{"compound": "Cl10Cs3NRe2", "space_group": "I4/mmm", "method": "r2SCAN+rVV10", "magnetic moment [μB per atom]": 0.00}
{"compound": "LaMn2Rh3", "space_group": "P6/mmm", "method": "r2SCAN meta-GGA", "magnetic moment [μB per atom]": 0.00}
{"compound": "AuBr6K2Mn", "space_group": "I4/m", "method": "r2SCAN+U+rVV10", "magnetic moment [μB per atom]": 0.40}
{"compound": "GdOSeTl", "space_group": "P4/nmm", "method": "r2SCAN+rVV10", "magnetic moment [μB per atom]": 0.00}
{"compound": "ordered Ti7Ta0.5Nb0.5", "space_group": "Amm2", "method": "r2SCAN meta-GGA", "magnetic moment [μB per atom]": 0.00}
{"compound": "AlNiTi2", "space_group": "I4/mmm", "method": "r2SCAN meta-GGA", "magnetic moment [μB per atom]": 0.00}
{"compound": "MnNiSe4", "space_group": "P2/m", "method": "r2SCAN+rVV10", "magnetic moment [μB per atom]": 0.00}
{"compound": "BiO2", "space_group": "R3m", "method": "r2SCAN meta-GGA", "magnetic moment [μB per atom]": 0.17}
{"compound": "Heusler Pd2MnAl", "space_group": "Fm-3m", "method": "r2SCAN meta-GGA", "magnetic moment [μB per atom]": 1.09}
{"compound": "Ga4MnY", "space_group": "Cmcm", "method": "r2SCAN meta-GGA", "magnetic moment [μB per atom]": 0.00}
{"compound": "Suzuki-type Cl8MnNa6", "method": "r2SCAN+U", "magnetic moment [μB per atom]": 0.00}
{"compound": "Br5FeRb3", "space_group": "Ibam", "method": "r2SCAN+U+rVV10", "magnetic moment [μB per atom]": 0.00}
{"compound": "Fe2Si5Ti4", "space_group": "Ibam", "method": "r2SCAN meta-GGA", "magnetic moment [μB per atom]": 0.00}
{"compound": "EuSbO2Br", "space_group": "Cmcm", "method": "r2SCAN meta-GGA", "magnetic moment [μB per atom]": 1.40}
{"compound": "CoF6Fr3", "space_group": "P-1", "method": "r2SCAN+U", "magnetic moment [μB per atom]": 0.00}
{"compound": "V2Pd6Au", "space_group": "Fmmm", "method": "r2SCAN meta-GGA", "magnetic moment [μB per atom]": 0.00}
{"compound": "UCuP2", "space_group": "I4/mmm", "lab value": "saturation moment per atom 0.245 μB (single crystal, magnetisation)", "method": "r2SCAN meta-GGA", "magnetic moment [μB per atom]": 0.57}
{"compound": "CeCl4H2U", "space_group": "P-6m2", "method": "r2SCAN+rVV10", "magnetic moment [μB per atom]": 0.00}
{"compound": "K2Ni(SeO4)2·6H2O", "space_group": "P21/c", "method": "r2SCAN+U", "magnetic moment [μB per atom]": 0.06}
{"compound": "CaOSb2Ti2", "space_group": "P4/mmm", "method": "r2SCAN meta-GGA", "magnetic moment [μB per atom]": 0.00}
{"compound": "O7Rb2SrU2", "space_group": "I4/mmm", "method": "r2SCAN+U", "magnetic moment [μB per atom]": 0.00}
{"compound": "Ge6La4Mg7", "space_group": "C2/m", "method": "r2SCAN meta-GGA", "magnetic moment [μB per atom]": 0.06}
{"compound": "FeI12Y7", "space_group": "R-3", "method": "r2SCAN+rVV10", "magnetic moment [μB per atom]": 0.05}
{"compound": "C13H11CoNO6", "space_group": "P-1", "method": "r2SCAN+rVV10", "magnetic moment [μB per atom]": 0.09}